Compound  Symmetry  System  Method  Result  measured
Ba3Sn5  Cmcm  +1% biaxial strain in the (001) plane  r2SCAN  atomic volume 36.1 Å³ per atom  unstrained Ba3Sn5 (Cmcm): volume = 34.51 Å³/atom (diffraction)
Pb2ScLiO6  #146  -  r2SCAN  electron effective mass m* 0.42 m0  -
Ni6LuSe8  #225  -  PBEsol  density of states within about 0.4 eV of the Fermi energy 0.742 states/eV per atom; modulus of rigidity (Hill average) 4.20 GPa; modulus of elasticity (Hill average) 12.36 GPa; elastic stiffness c11 81.92 GPa; elastic stiffness c12 74.49 GPa; elastic stiffness c44 4.55 GPa  -
MgPbS2  #122  -  SCAN  hole effective mass m_h* harmonically averaged over directions 0.767 m0  -